Computed values

Within r2SCAN + SOC, SnIrTe [P2$_1$/c] is found to have a SOC-induced valence-band spin splitting of 0.00 meV, a linear-in-k valence-band spin-splitting parameter of 0.00 eV Å, a spin-orbit-induced spin splitting in the conduction band of 0.00 meV and a k-linear conduction-band spin-splitting coefficient of 0.00 eV Å.
RbVF4·2H2O [C2/c] was studied in r2SCAN+U, where its volume per atom equals 11.7 A^3/atom. Measurements on RbVF4·2H2O (C2/c) find a volume of 11.90 Å³/atom (diffraction).